compound, space group, system, experiment, method, remark, result
SnSeO5, No. 15, -, -, BEEF-vdW, -, median photon energy hν for optical transitions 8.445 eV
Ca2BiScS5, No. 36, under 6 GPa, -, PBE0-1/3, -, calculated Eg 3.9 eV
CClN, No. 107, under 4 GPa, -, r2SCAN, -, calculated lowest direct band-gap energy E_dir 4.944 eV
CoNiAgAl3, No. 139, -, -, HSE06, -, density of electronic states g(E) within roughly 0.4 eV on either side of the Fermi level 0.356 states/eV per atom
Zr4SnC2Sb, No. 187, under 9 GPa, -, PET-OMat-S (machine-learned potential), -, volume per atom 17 Å3/atom
Cs2BiF6, No. 225, -, -, SevenNet-0 (machine-learned potential), -, volume per atom 25 Å3/atom
RaMoF6, R-3m, -, -, LMBJ, -, total magnetic moment per atom 0.2 μ_B/atom
LiNb13O33, No. 12, +0.75% [100]/[010] shear strain, -, HSE06, "doubtful: the cells may differ in a second way, such as a distortion that only some of them made, so their differences needn't come from the stated change", calculated lowest direct band-gap energy E_dir 3.764 eV; mh* (harmonic average over directions) 7.361 m_0; E_strained − E_unstrained -0.120 meV/atom
Au4Ag2Cd3, No. 12, (010) plane strained biaxially by -1.6%, -, r2SCAN+D3(BJ), -, volume per atom 18 Å3/atom
Cr4MoN3, No. 194, -, -, HSE06, not the ground state; doubtful, largest single-site spin moment (m_max) 2.898 Bohr magnetons
CsMnBiCl6, No. 149, -, -, TASK, -, total magnetic moment per atom 0.6 μ_B/atom
Y2CoMnCSi2, No. 8, -1% [001] uniaxial strain, -, AM05, -, density of electronic states g(E) within roughly 0.2 eV on either side of the Fermi level 0.446 states/eV per atom
KNp2Te6, No. 71, -, -, HISS, -, largest single-site spin moment (m_max) 3.096 Bohr magnetons
lithium niobate-type ZnGeO3, -, -, -, r2SCAN, -, median photon energy hν for optical transitions 10.30 eV
AlBN2, R3m, on the lattice of GaBN2, -, SCAN, doubtful, mh* (harmonic average over directions) 0.625 m_0
Cd3SbBr3, No. 221, (111) plane strained biaxially by -3.6%, -, WC, -, density of electronic states g(E) within roughly 0.2 eV on either side of the Fermi level 0.171 states/eV per atom; E_strained − E_unstrained 14.32 meV/atom; mean in-plane normal stress in the tension-positive convention -2.308 GPa
In2CuCrS4, No. 38, -, -, MACE-MPA-0 (machine-learned potential), -, bulk modulus K 50 GPa
Mg2Cd2S3Se, No. 166, -, -, SevenNet-0 (machine-learned potential), -, Debye temperature derived from elastic moduli 295.4 K
SrBiFeSnO6, No. 146, -, -, PBEsol, not the ground state, bulk modulus K 137 GPa
CuSn2Te3, No. 71, -, -, r2SCAN, -, E_f -0.1 eV per atom
L12 SnNi3, No. 221, -, -, WC, -, density of electronic states g(E) within roughly 0.2 eV on either side of the Fermi level 0.691 states/eV per atom; avg. Fermi velocity vF 1.486 10⁵ m/s
Fe6CdSi, No. 166, spin polarisation off, -, WC, doubtful: it includes the strain energy of another functional's geometry, E − EFM (reference started ferromagnetic) 229.7 meV per Fe atom
NbGeC2, No. 156, -, -, MACE-MPA-0 (machine-learned potential), -, volume per atom 13 Å3/atom
TlPrS2, R-3m, on the lattice of KPrS2, -, HSE06, -, total magnetic moment per atom 0.5 μ_B/atom
Sn3PtSSe7, No. 8, -, -, rVV10, -, bulk modulus K 38 GPa
Ni3Sb, P63/mmc, at 5 GPa, Ni3Sb (Pmmn) at ambient pressure: volume = 13.02 Å³/atom (diffraction), r2SCAN, -, volume per atom 12 Å3/atom
Ir3Rh, No. 139, -, -, MACE-MPA-0 (machine-learned potential), -, volume per atom 14 Å3/atom
MoCoPd2, P4/mmm, -, -, PBEsol, -, E_f 0.1 eV per atom
TaRuCo2, No. 139, -, -, PBEsol, -, volume per atom 13 Å3/atom
CaCu2Sn2, No. 129, -, -, PBEsol, -, E_f -0.3 eV per atom
SrIn3, No. 221, -, -, PET-MAD-S 1.6 (machine-learned potential), -, lowest zone-center optical phonon frequency (negative if imaginary) 47.54 cm^-1
InFeRh4Al2, No. 123, -, -, PBEsol, not the ground state; without LO-TO splitting, ω_max(Γ) 334 cm^-1